{"formula": "Na3In2GaO6", "sg": "C2/m", "xc": "PBEsol", "m_e* [m0]": 0.28}
{"formula": "ZrNiGeSi", "sg": "Pmn21", "xc": "r2SCAN", "ρ(300 K) [uOhm cm]": 58.9}
{"formula": "CaRuCdH6", "sg": "Cm", "xc": "MVS", "remark": "doubtful", "hole effective mass m_h* harmonically averaged over directions [m0]": 7.119}
{"formula": "AuAg", "sg": "P-3m1", "xc": "PBEsol+SOC", "DOS near E_F (about ±0.2 eV) [states/eV per atom]": 0.312, "average v_F [10⁵ m/s]": 11.75}
{"formula": "Ba5SrTe2Se4", "sg": "C2/m", "xc": "r2SCAN", "hole effective mass m_h* harmonically averaged over directions [m0]": 0.568}
{"formula": "RaSe2", "sg": "C2/c", "xc": "PBEsol", "remark": "doubtful", "average electronic part of the relative permittivity": 8.330, "long-wavelength refractive index n_∞ averaged over polarisation directions": 2.886}
{"formula": "Ti2Pt2NiCuAl2", "sg": "P-4m2", "xc": "r2SCAN", "DOS near E_F (about ±0.2 eV) [states/eV per atom]": 0.599}
{"formula": "AgCuIn2Te4", "sg": "I-42m", "case": "-2% biaxial strain in the (001) plane", "xc": "r2SCAN+D3(BJ)", "strain energy per atom [meV atom⁻¹]": 4.157, "direction-averaged in-plane stress σ_ip (positive for tension) [GPa]": -1.076}
{"formula": "Al2Se5", "sg": "C2/m", "xc": "rVV10", "ΔH_f [eV/atom]": -0.57}
{"formula": "yavapaiite-type BaHfP2O8", "case": "+1.5% uniaxial strain along [001], other dimensions held", "xc": "r2SCAN", "calculated E_gap [eV]": 5.58}
{"formula": "CaO", "sg": "P63/mmc", "xc": "r2SCAN", "V/N [Å³/atom]": 16.5, "expt.": "CaO (Fm-3m): volume = 13.92 Å³/atom (298 K, diffraction)"}
{"formula": "GaBP2", "sg": "P-4m2", "xc": "WC", "wavenumber of the lowest-lying optical phonon at the Brillouin zone centre (negative if imaginary) [cm^-1]": 159.2}